Simulation summary

formula & space group & system & method & remark & result & experimental value \\
\hline
HgPSSe$_{2}$ & - & two-dimensional structure & GGA-PBEsol & - & ionization potential 5.80 eV & - \\
monoclinic Al$_{2}$CuTi$_{3}$ & P2/m & ε$_{biax}$ = -1% in the (001) plane & EAM (force field) & - & mean atomic volume 16.2 Å³ per atom & - \\
MgZn4S5 & R3m & - & r2SCAN+D3(BJ) & doubtful: it includes the strain energy of another functional's geometry & ΔE$_{f}$ -1.16 eV/atom & - \\
fluorite-type CoSi$_{2}$ & Fm-3m & ε$_{biax}$ = +1% in the (001) plane & RPBE & - & lowest optical-branch frequency at the BZ center (negative for an imaginary mode) 307.2 cm⁻¹ & - \\
trigonal AlGa$_{2}$N$_{3}$ & P3m1 & - & LDA & - & effective mass of electrons 0.24 m_e & - \\
tetragonal BaSe$_{3}$ & P-42$_{1}$m & -3% uniaxial deformation along [100] & GGA-PBEsol & without LO-TO splitting & ω$_{max}$(Γ) 246 cm⁻¹ & - \\
S$_{4}$Se$_{2}$Sn$_{2}$Ti & - & two-dimensional structure & PW91 & - & calculated E$_{g}$ 0.25 eV & - \\
HfZrS4 & R-3m & at 6 GPa & r²SCAN & - & lattice parameter a 4.670 Å; lattice parameter c 17.24 Å; theoretical density 6.091 g/cm³; mean NN distance 2.510 Å; mean distance d$_{avg}$ of the 4 nearest atoms from the S site 2.668 Å & - \\
RbCdSb & P4/nmm & - & PET-OMAD-S+D3(BJ) (machine-learned potential) & without LO-TO splitting & ω$_{max}$(Γ) 149 cm⁻¹ & - \\
cubic AgTi$_{3}$ & Pm-3m & ε$_{biax}$ = +1% in the (001) plane & r²SCAN & - & magnetic moment per atom 0.00 μB per atom & - \\
Ge3Si & C2/m & -2% biaxial strain in the (001) plane & GGA-PBE & - & mean atomic volume 22.4 Å³ per atom & - \\
NiAs-type ZrTe & P63/mmc & - & revTPSS & - & mean atomic volume 23.4 Å³ per atom & volume = 22.49 Å³/atom (diffraction) \\
orthorhombic CdHgSSe & Pmm2 & - & r²SCAN & doubtful: it includes the strain energy of another functional's geometry & ΔE$_{f}$ -0.48 eV/atom & - \\
tetragonal Hf$_{2}$O$_{9}$Sr$_{3}$Zr & P4/mmm & - & r²SCAN & - & calculated E$_{g}$ 4.05 eV & - \\
monoclinic ordered Si$_{0.5}$Ge$_{0.5}$ & P2$_{1}$/m & ε$_{biax}$ = +2% in the (001) plane & HSE & - & calculated E$_{g}$ (direct) 1.129 eV & - \\
Br$_{4}$LaNd & - & two-dimensional structure, biaxial strain ε$_{∥}$ = +1.5% & GGA-PBEsol & - & WF 3.85 eV & - \\